orthorhombic Ba2TiGe2O8 in Cmm2 by PBEsol -> high-frequency dielectric constant ε_∞ 3.55
rhombohedral Bi2Se3 in R-3m by rev-vdW-DF2 -> speed of sound for longitudinal waves 2.91 km/s, transverse sound velocity 1.69 km/s, Debye temperature 176 K; vs measured: Debye temperature = 180 K
chalcopyrite AgAlSe2 by PBEsol -> cell volume per atom 24.1 Å³/atom; vs measured: volume = 23.83 Å³/atom (diffraction)
YVO4 in I41/amd by vdW-DF3-opt2 -> computed VBM–CBM gap 2.88 eV; vs measured: band gap = 3.8 eV
tetragonal RhGa3 in P42/mnm by PET-MAD (a learned potential that was trained on r2SCAN), at its own relaxed structure and not DFT's -> heat of formation -0.43 eV atom⁻¹; vs measured: formation enthalpy = -179.6 kJ/mol (powder, high-temperature direct synthesis calorimetry)
cubic EuOs4Sb12 in Im-3 by r2SCAN+rVV10 -> cohesive energy 4.35 eV atom⁻¹
tetragonal ZnSb2O6 in P42/mnm by HSEsol -> cell volume per atom 11.0 Å³/atom; vs measured: volume = 11.19 Å³/atom (diffraction)
rock-salt RbCl in Fm-3m, on the r2SCAN+rVV10 structure by B3LYP -> computed smallest direct gap 6.62 eV; vs measured: band gap = 8.5 eV (rock salt, mostly low-temperature values)
Bi2O2Se in I4/mmm, on the r2SCAN structure by HISS -> computed smallest direct gap 2.50 eV
rock-salt MnO in Fm-3m by r2SCAN+D4 -> heat of formation -1.95 eV atom⁻¹; vs measured: formation enthalpy = -385.1 kJ/mol (cubic, 298 K)
Sr2Co2O5 in Ima2 by B3LYP -> K_0 86 GPa
diamond cubic Si in Fd-3m by AM05 -> K_0 92 GPa; vs measured: bulk modulus = 98 GPa (isothermal)
NaCl-type RbH by HSE06 -> computed smallest direct gap 3.91 eV; vs measured: band gap = 4.91 eV (powder, optical transmission)
double perovskite Cs2TlAgBr6 by vdW-DF2 -> lattice parameter a 11.555 Å; vs measured: a = 11.08 Å
monoclinic In6S7 in P21/m, on the r2SCAN structure by G₀W₀@HSE06 -> computed VBM–CBM gap 1.21 eV; vs measured: band gap = 0.64 eV (single crystal, electrical conductivity and Hall coefficient against temperature)
AgIO3 in Pca21 by optB88-vdW -> heat of formation -0.40 eV atom⁻¹; vs measured: formation enthalpy = -42.02 kcal/mol (298 K)
orthorhombic Pd(IO3)2 in Pbca by B3LYP -> lattice parameter a 6.536 Å, lattice parameter b 6.771 Å, unit cell dimension c 14.525 Å; vs measured: a = 5.839, b = 6.037, c = 15.071 Å (293 K, diffraction, on the paper's own axes)
monoclinic RhSi in P21/c, on the r2SCAN structure by RPA -> heat of formation -0.75 eV atom⁻¹; vs measured: RhSi (P213): formation enthalpy = -122.17 kJ/mol
magnetoplumbite (PbFe12O19) by PBEsol -> heat of formation -1.28 eV atom⁻¹
FeTe2O5Br in P21/c by AM05 -> spin moment at the Fe site 3.59 μB; vs measured: ordered moment = 4.02 μB (single crystal, for Fe, amplitude of incommensurate modulated moment, combined 1.8 K and 5 K data, neutron diffraction)
CdI2-type CoI2 by vdW-DF2 -> computed VBM–CBM gap 0.30 eV
Tb3Fe5O12 in Ia-3d by r2SCAN+U (remark: 4f levels left out) -> computed VBM–CBM gap 2.20 eV
pyrochlore Nd2Zr2O7 by revPBE (remark: the highest polar mode's) -> long-wavelength transverse optical (TO) phonon frequency 465 cm-1
C15 CaAl2 in Fd-3m by optB88-vdW -> C33 112 GPa, C44 39.2 GPa, C66 39.2 GPa
monoclinic Tl2CeP2S7 in P21/c by r2SCAN+D4 -> total magnetic moment per atom 0.08 Bohr magnetons per atom
cubic HgCr2S4 in Fd-3m by PBE+U -> spin moment at the Cr site 2.95 μB; vs measured: ordered moment = 2.71 μB (for Cr, 4.2 K)
zinc-blende GaP in F-43m by OFR2 -> speed of sound for longitudinal waves 6.25 km/s, transverse sound velocity 3.62 km/s, Debye temperature 436 K; vs measured: longitudinal speed of sound = 6.32 km/s (298 K), transverse speed of sound = 3.75 km/s, Debye temperature = 468 K (zincblende)
zinc-blende ZnSe by r2SCAN+rVV10 -> heat of formation -0.83 eV atom⁻¹; vs measured: formation enthalpy = -163 kJ/mol (298 K)
orthorhombic Sr2SnS3F2 in Pnma, on the r2SCAN structure by G₀W₀@r2SCAN -> computed VBM–CBM gap 3.94 eV; vs measured: Sr2SnS3F2 (orthorhombic): band gap = 3.06 eV
fluorite TbO2 in Fm-3m, 4f electrons in the valence by r2SCAN+U -> cell volume per atom 12.1 Å³/atom; vs measured: volume = 11.81 Å³/atom (diffraction)
NaCl-type CsF by PBE -> lattice parameter a 6.119 Å; vs measured: a = 6.014 Å (NaCl structure, 298 K)
Mg2GeSe4 in Pnma by r2SCAN0 -> cell volume per atom 23.7 Å³/atom